First-principles data

CaAgSb (Pnma) (+1% biaxial strain in the (001) plane) was studied in r2SCAN, where its atomic volume equals 25.3 A^3/atom. Measurements on unstrained CaAgSb (Pnma) find a volume of 24.75 Å³/atom (diffraction). Within SevenNet-l3i5 (machine-learned potential), Co2Ru2MoNb (Cm) is found to have an atomic volume of 13.7 A^3/atom. Within r2SCAN+rVV10, SnTaMoS6 (Cm) is found to have an atomic volume of 20.1 A^3/atom. PbZnMg (P63/mmc) was studied in HSEsol, where its atomic volume equals 21.8 A^3/atom. PbZnTe2 (P4/mmm) was studied in optB88-vdW, where its atomic volume equals 30.3 A^3/atom. AlW3Nb3Ti (R3) (uniaxial [11-20] strain of -0.75%) was studied in MACE-MPA-0 (machine-learned potential), where its atomic volume equals 16.8 A^3/atom. Within vdW-DF2, PtAg (Pm-3m) is found to have an atomic volume of 18.6 A^3/atom. octafluoronaphthalene (C10F8) was studied in rVV10, where its atomic volume equals 12.0 A^3/atom. Measurements on it find a volume of 11.76 Å³/atom (100 K, diffraction). Li2GeSe3 (Cc) was studied in PET-OMAD-S (machine-learned potential), where its atomic volume equals 23.2 A^3/atom. Within PBEsol, PbCaBa (Pnma) ((100) in-plane biaxial strain of -1%) is found to have an atomic volume of 37.0 A^3/atom. Within r2SCAN, RhIr3LaCa (R-3m) is found to have an atomic volume of 18.5 A^3/atom. Within PET-OMat-S (machine-learned potential), Mg3Ba2Sb2O2 (I4/mmm) is found to have an atomic volume of 23.3 A^3/atom. Within MACE-MPA-0 (machine-learned potential), Co3RuNbTa (R3m) ((11-20) in-plane biaxial strain of +2.4%) is found to have an atomic volume of 13.8 A^3/atom. Within PBEsol, antifluorite ReK2Cl6 (uniaxial [001] strain of -1.5%) (remark: not the ground state) is found to have an atomic volume of 25.8 A^3/atom. In the lab, unstrained ReK2Cl6 (Fm-3m) shows a volume of 26.64 Å³/atom (diffraction). Within HSE06, PtAg3Au3In5 (P3m1) is found to have an atomic volume of 21.9 A^3/atom. Within r2SCAN, NdGa2Sb (P4/mmm) is found to have an atomic volume of 23.0 A^3/atom. Ga4BPAs4 (Imm2) ((100) in-plane biaxial strain of +2%) was studied in BLYP, where its atomic volume equals 23.3 A^3/atom. In3PSb2 (P4/mmm) was studied in PBEsol, where its atomic volume equals 23.8 A^3/atom. Within PET-OMat-S+D3(BJ) (machine-learned potential), C6H8I4Hg2N2 (P-1) is found to have an atomic volume of 17.5 A^3/atom. Ga3Zn4CuY2 (P-4m2) ((100) in-plane biaxial strain of -1%) was studied in PBEsol, where its atomic volume equals 17.0 A^3/atom. Within r2SCAN, PbRuSr2O6 (P4/mmm) is found to have an atomic volume of 14.0 A^3/atom. Within r2SCAN-L, Rh (Fm-3m) is found to have an atomic volume of 14.0 A^3/atom. Experiment gives Rh (Fm-3m) a volume of 13.75 Å³/atom (diffraction). Within rev-vdW-DF2, SeTe (C2/m) is found to have an atomic volume of 30.0 A^3/atom. Pd7Hf (Fm-3m) (at a pressure of 4.5 GPa) was studied in r2SCAN, where its atomic volume equals 15.1 A^3/atom.